* ScHf2N3 (P-3m1): r2SCAN meta-GGA modulus of rigidity (G) 183 GPa, elastic modulus 443 GPa
* SnHg₁₂ (Im-3, #204): r2SCAN+rVV10 formation energy per atom 0.0 eV atom⁻¹
* CuAlGeSe4 (I-4): r2SCAN meta-GGA cell volume per atom 23 Å^3/atom
* La₂SbH₃(01-11) (P-3m1, #164): r2SCAN meta-GGA ionization energy 4.1 eV
* SnZrO₃ (R-3, #148): r2SCAN meta-GGA cell volume per atom 18 Å^3/atom
* ordered Hf₀.₇₅Zr₀.₂₅C(100) (Pm-3m, #221): r2SCAN meta-GGA (remark: on the HfC side of (100), N next to Hf, H to C) r2SCAN dissociative adsorption energy of NH₃ (adjacent fragments) -0.49 eV
* Zn₂Au₆Cu (P4₂/mnm, #136): r2SCAN meta-GGA ρ 15.85 g/cm^3, E_hull (compound itself excluded from the hull) 2 meV atom⁻¹, cohesive energy 3.18 eV atom⁻¹, N(EF) 0.27 per eV per atom
* BiIn₂As(102) (I-42d, #122): r2SCAN+rVV10 surface energy 0.5 J/m²
* zinc-blende ZnS (F-43m), (110) surface: band alignment in G0W0 (on r2SCAN's bands) quasiparticle ionisation energy (IE) from G_0W_0 7.31 eV, one-shot GW electron affinity at the most stable facet 3.53 eV [observed: ionisation energy = 7.5 eV ((110) face, photoemission), electron affinity = 3.8 eV ((110) face, photoemission ionisation energy minus band gap)]
* Nb₂Ta₃Ge₄(100) (P2₁/c, #14): r2SCAN meta-GGA work function φ 4.7 eV
* Hf₄BaN₆ (C2/m, #12): r2SCAN meta-GGA cell volume per atom 15 Å^3/atom
* Mo₂W₃Nb₂ (I4/mmm, #139): r2SCAN meta-GGA formation energy per atom -0.1 eV atom⁻¹